DFT results

- Ge2SSe2Te (space group P3m1): rVV10 volume 24.3 Å³/atom
- tetragonal Ge2LaMnPd (space group I-4m2), (110) in-plane biaxial strain of -1%: r2SCAN meta-GGA volume 19.3 Å³/atom
- Ta2WMoC2 (space group Pm): GGA-PBEsol volume 12.9 Å³/atom
- tetragonal Ag2Au4La5Y (space group I4mm): GGA-PBEsol volume 25.4 Å³/atom
- orthorhombic AlZn2 (space group Cmcm): SOGGA volume 15.2 Å³/atom
- Ta3Rh (space group Fm-3m): GGA-PBEsol volume 16.5 Å³/atom
- monoclinic Cu3Ga2InTe6 (space group Cm): GGA-PBEsol volume 27.7 Å³/atom
- H4NF (space group P-43m): SevenNet-0+D3(BJ) (machine-learned potential) volume 5.4 Å³/atom; vs experimental value: H4NF (P63mc): volume 10.17 Å³/atom (diffraction)
- orthorhombic OV2Zr (space group Cmmm): r2SCAN meta-GGA (remark: doubtful) volume 13.4 Å³/atom
- Heusler AlNbRu2, (001) in-plane biaxial strain of +1%: GGA-PBEsol volume 14.5 Å³/atom; vs experimental value: unstrained AlNbRu2 (Fm-3m): volume 14.43 Å³/atom (diffraction)
- tetragonal BaGeN2 (space group P4/nmm): r2SCAN+rVV10 volume 15.3 Å³/atom
- tetragonal Al2WZn (space group I4/mmm): r2SCAN+SOC volume 14.6 Å³/atom
- rhombohedral NaNbSe3 (space group R-3): vdW-DF-cx volume 25.9 Å³/atom
- orthorhombic AsIn3PSb (space group Imm2): r2SCAN meta-GGA volume 29.6 Å³/atom
- NbIrTiAl (space group F-43m): optB88-vdW (remark: not the ground state) volume 15.8 Å³/atom
- KRb2VO4 (space group I-42m), at 2.5 GPa: PET-MAD-S 1.6+D3(BJ) (machine-learned potential) volume 18.8 Å³/atom
- hexagonal AgAlC2V4 (space group P-6m2): r2SCAN meta-GGA volume 12.2 Å³/atom
- tetragonal Ge3Si5 (space group P-4m2): rev-vdW-DF2 volume 21.5 Å³/atom
- hexagonal AgF2K (space group P63/mmc): optB88-vdW volume 16.9 Å³/atom
- rhombohedral B5P3Sb2 (space group R3m): GGA-PBEsol volume 14.0 Å³/atom
- cubic CuGaSn (space group F-43m): DFT-LDA volume 18.1 Å³/atom
- hexagonal B4MgY (space group P6/mmm), m/n superlattice, m = 1, n = 1: GGA-PBEsol volume 10.6 Å³/atom
- tetragonal Co3TiZn2 (space group P4/mmm): GGA-PBEsol volume 11.7 Å³/atom
- tetragonal CdF2I2Rb2 (space group I4/mmm), (001) in-plane biaxial strain of -1.5%: PBEsol+D3(BJ) volume 25.5 Å³/atom